Simulation summary

Q: What does vdW-DF-cx give for WS₂ (tungsten disulfide) [P6₃/mmc] (+3.6% (0001) biaxial strain)?
A: The theoretical smallest valence-to-conduction band gap at the same k-point is 1.419 eV.
Measurements on WS2 (P63/mmc) find a smallest direct gap of 1.97 eV (roughly, as the A exciton's energy, at an unstated temperature, by spectroscopic ellipsometry, on exfoliated multilayer flakes).

Task: estimate the HSE06@PBE result for SrCaH₄ [Pmn2₁].
Answer: theoretical smallest valence-to-conduction band gap at the same k-point 4.919 eV

Task: estimate the r2SCAN result for SrY₂Si₂ [P4mm] (+2% uniaxial deformation along [001]).
Answer: theoretical smallest valence-to-conduction band gap at the same k-point 0.711 eV

Task: estimate the PBEsol result for Sr2SnZrO6 [P4/mmm] (at 12 GPa).
Answer: theoretical smallest valence-to-conduction band gap at the same k-point 4.533 eV

Q: What does PBE0@PBE give for Mg₂GeSiN₄ [P2₁]?
A: The theoretical smallest valence-to-conduction band gap at the same k-point is 5.654 eV.

Q: What does HSE06@PBE give for wurtzite cadmium sulfide [P6₃mc] (under 4 GPa)?
A: The theoretical smallest valence-to-conduction band gap at the same k-point is 2.168 eV.
Experimentally, CdS (wurtzite, P63mc) at ambient pressure has a band gap of 2.5 eV.

Task: estimate the GFN1-xTB (tight binding) result for GeSi4C5 [P3m1] (on the lattice of SnSi4C5).
Answer: theoretical smallest valence-to-conduction band gap at the same k-point 3.142 eV

Task: estimate the PBE+D3(BJ) result for MoSTe [Cm] (+4.5% strain along the [001] axis, no transverse cell relaxation).
Answer: theoretical smallest valence-to-conduction band gap at the same k-point 0.884 eV

Task: estimate the LDA result for Sb₂WO₆ [Aea2] (+2% (010) biaxial strain).
Answer: theoretical smallest valence-to-conduction band gap at the same k-point 1.431 eV
As measured, Sb2WO6 (P-1) has a band gap of 2.42 eV (nanostructure, UV-vis absorption edge of a suspension).

Q: What does PBE give for a 2D form of WSe₂ (tungsten diselenide) (isotropic in-plane strain of +1%)?
A: The theoretical smallest valence-to-conduction band gap at the same k-point is 1.428 eV.

Task: estimate the PBE0 result for Cs₂AgAlCl₆ [Fm-3m].
Answer: theoretical smallest valence-to-conduction band gap at the same k-point 4.416 eV

Task: estimate the PBE0@PBE result for Ba3ReH7 [P63/mmc].
Answer: theoretical smallest valence-to-conduction band gap at the same k-point 2.218 eV

Q: What does PBE0@PBE give for Cd₂Zn₂S₃Se [P3m1] (+3% (0001) biaxial strain, out-of-plane dimension fixed)?
A: The theoretical smallest valence-to-conduction band gap at the same k-point is 2.835 eV.

Task: estimate the RPBE result for TlGaTi₂S₆ [Pmm2] (-0.5% uniaxial deformation along [100]).
Answer: theoretical smallest valence-to-conduction band gap at the same k-point 0.503 eV

Task: estimate the HSE06 result for CaMg₂Bi₂ [P-3m1].
Answer: theoretical smallest valence-to-conduction band gap at the same k-point 1.061 eV

Q: What does HSE06@PBE give for CaMg₂Sb₂ [P-3m1]?
A: The theoretical smallest valence-to-conduction band gap at the same k-point is 1.980 eV.

Q: What does HSE06@PBE give for GaN (gallium nitride) (+1% (0001) biaxial strain, out-of-plane dimension fixed)?
A: The theoretical smallest valence-to-conduction band gap at the same k-point is 3.058 eV.
In the lab, unstrained GaN (wurtzite, P63mc) shows a band gap of 3.4 eV (at Γ).

Task: estimate the SCAN result for MgSiN₂ (magnesium silicon nitride) [R-3m].
Answer: theoretical smallest valence-to-conduction band gap at the same k-point 5.639 eV
In experiments on MgSiN2 (Pna21), the smallest direct gap is 6.35 eV (film, optical transmittance).

Task: estimate the rSCAN result for Cu₂InGaO₄ [P-3m1] (using the Cu₂InAlO₄ cell parameters).
Answer: theoretical smallest valence-to-conduction band gap at the same k-point 1.419 eV

Task: estimate the PBE result for PbMgSe₂ [P3m1].
Answer: theoretical smallest valence-to-conduction band gap at the same k-point 1.592 eV

Q: What does HSE06@PBE give for MgZnO2 [C2/m]?
A: The theoretical smallest valence-to-conduction band gap at the same k-point is 4.225 eV.
As measured, MgZnO2 (alloy, P63mc) has a band gap of 4.5 eV (film).

Task: estimate the HSE06@PBE result for Sn₂GeSi₃N₈ [Pm] (-3.6% strain along the [001] axis, no transverse cell relaxation).
Answer: theoretical smallest valence-to-conduction band gap at the same k-point 3.479 eV

Q: What does r2SCAN+D4 give for InGaSe₂ [P-6m2]?
A: The theoretical smallest valence-to-conduction band gap at the same k-point is 0.833 eV.

Task: estimate the PBEsol result for Al3P2As [I-4m2].
Answer: theoretical smallest valence-to-conduction band gap at the same k-point 1.744 eV

Q: What does B3LYP give for CdMg₄O₅ [I-4m2]?
A: The theoretical smallest valence-to-conduction band gap at the same k-point is 3.766 eV.

Q: What does HSE06@PBE give for GeSnO₃ [Amm2]?
A: The theoretical smallest valence-to-conduction band gap at the same k-point is 3.588 eV.

Q: What does r2SCAN give for MgZn₅S₆ [Cm]?
A: The theoretical smallest valence-to-conduction band gap at the same k-point is 2.889 eV.

Q: What does HSE06 give for Hg₃Zn₃S₅Se [P3m1] (+2% (0001) biaxial strain)?
A: The theoretical smallest valence-to-conduction band gap at the same k-point is 0.717 eV.

Q: What does SCAN give for K₂PdCl₄ (potassium tetrachloropalladate(II)) [P4/mmm] (+0.75% (001) biaxial strain)?
A: The theoretical smallest valence-to-conduction band gap at the same k-point is 1.881 eV.
In experiments on unstrained K2PdCl4 (P4/mmm), the optical gap is 1.83 eV (single crystal, 8 K, optical absorption).

Q: What does PBE give for GeSi5C6 [P3m1]?
A: The theoretical smallest valence-to-conduction band gap at the same k-point is 3.111 eV.

Q: What does GW (G0W0@LDA) give for BN (boron nitride) [F-43m] (+2% (001) biaxial strain)?
A: The theoretical smallest valence-to-conduction band gap at the same k-point is 10.47 eV.
When BN (hexagonal (h-BN), P63/mmc) is measured, the smallest direct gap is 6.4 eV (film, 300 K, photocurrent spectroscopy).

Task: estimate the PBE0@PBE result for rock-salt CaSe [Fm-3m].
Answer: theoretical smallest valence-to-conduction band gap at the same k-point 4.839 eV
Measurements on it find a smallest direct gap of 4.9 eV.